{"compound": "TiGeO3", "space_group": "R-3, No. 148", "method": "r2SCAN+U+rVV10", "atomic volume [Å³ per atom]": 13.8}
{"compound": "Lu-Pd compound LuPd3", "space_group": "Pm-3m, No. 221", "method": "r2SCAN+rVV10", "atomic volume [Å³ per atom]": 16.4, "observed": "volume 16.35 Å³/atom (diffraction)"}
{"compound": "Ge2Ta4N3", "space_group": "P-6m2, No. 187", "method": "r²SCAN", "atomic volume [Å³ per atom]": 12.8}
{"compound": "Cd(OH)Cl", "space_group": "P-3m1", "method": "HSE06+D3", "atomic volume [Å³ per atom]": 15.0, "observed": "Cd(OH)Cl (P63mc): volume 14.87 Å³/atom (diffraction)"}
{"compound": "CsBa2LaGe4 (cesium barium lanthanum germanide)", "space_group": "Pmmn, No. 59", "method": "r²SCAN", "atomic volume [Å³ per atom]": 32.9}
{"compound": "potassium tellurate(IV) (K2TeO3)", "space_group": "P-3, No. 147", "method": "r2SCAN+rVV10", "atomic volume [Å³ per atom]": 19.5, "observed": "volume 20.11 Å³/atom (diffraction)"}
{"compound": "La4GeTe4", "space_group": "Cmce", "method": "r2SCAN+D4", "atomic volume [Å³ per atom]": 32.3}
{"compound": "LiReO3 (lithium rhenium oxide)", "space_group": "Pnna, No. 52", "method": "r²SCAN", "atomic volume [Å³ per atom]": 9.7}
{"compound": "SrCaTi2O6 (strontium calcium titanium oxide)", "space_group": "R3, No. 146", "method": "HSE", "atomic volume [Å³ per atom]": 11.6}
{"compound": "diyttrium trisulfide (Y2S3)", "space_group": "R-3c, No. 167", "method": "r²SCAN", "atomic volume [Å³ per atom]": 25.4, "observed": "Y2S3 (P21/m): volume 23.57 Å³/atom (293 K, diffraction)"}
{"compound": "calcium iridate (CaIrO3)", "space_group": "P21/c, No. 14", "system": "non-spin-polarized", "method": "r²SCAN", "atomic volume [Å³ per atom]": 11.4, "observed": "CaIrO3 (Cmcm): volume 11.34 Å³/atom (diffraction)"}
{"compound": "Be2GaPN4", "space_group": "I-4, No. 82", "method": "r²SCAN", "atomic volume [Å³ per atom]": 8.6}